Within MACE-MPA-0 (machine-learned potential), SnHfS₂Se₂ (Cm, monoclinic) is found to have a volume of 25.8 Å³/atom. Within DFT-PBEsol, Zn₂KBO₃Cl₂ (R32, rhombohedral) (under biaxial strain of -0.8% in the (0001) plane) is found to have an energy relative to the unstrained cell of 1.033 meV/atom. SnSi₁₁ (C2, monoclinic) was studied in HSE06@PBE, where its calculated band gap equals 1.07 eV. WC-type NbN (P6̄m2, hexagonal) was studied in DFT-PBE, where its volume equals 10.9 Å³/atom. Measurements on NbN (P-6m2) find a volume of 10.44 Å³/atom (diffraction). Within DFT-PBE, a sheet of WTe2 (-0.8% uniaxial strain in its plane, at right angles to a shortest lattice vector) is found to have a lowest optical phonon at the zone centre (negative if imaginary) of 118.2 cm⁻¹. Within SevenNet-0 (machine-learned potential), MoTi₃Hf₂N₆ (Cm, monoclinic) is found to have a lowest optical phonon at the zone centre (negative if imaginary) of 80.67 cm⁻¹. Within PET-OMat-S (machine-learned potential), Sn₄AuIn₄Cu (C2, monoclinic) is found to have a bulk modulus of 48 GPa. Within DFT (LDA), Cd₃B₂Ge₃C₂ (P6̄m2, hexagonal) is found to have a density of states within about 0.2 eV of the Fermi level of 0.342 states/eV per atom. Cr3AlN (Pm-3m) (on the lattice of Cr3GaN) was studied in DFT (r2SCAN), where its net magnetic moment equals 1.13 μB/atom. Within DFT-PBEsol, Co₇Mn (P4/mmm, tetragonal) is found to have a density of states within about 0.2 eV of the Fermi level of 1.480 states/eV per atom, a spin polarisation near the Fermi level of -20.96 % and a largest spin moment on one atom of 1.718 μB. TiSnO4 (Cmmm) was studied in revPBE, where its calculated smallest direct gap equals 1.792 eV. Within DFT-PBE, Cu is found to have a density of states within about 0.2 eV of the Fermi level of 0.304 states/eV per atom, a mean Fermi velocity of 10.91 10⁵ m/s, a shear modulus (Hill average) of 50.25 GPa, a Young's modulus (Hill average) of 134.5 GPa, an elastic constant C11 of 173.0 GPa and an elastic constant C12 of 120.8 GPa. As measured, it has a shear modulus of 46 GPa (fcc), a Young's modulus of 129.8 GPa (fcc), a C11 of 167 GPa (fcc, 300 K, electromagnetic acoustic resonance) and a C12 of 123 GPa (fcc, single crystal, 298 K).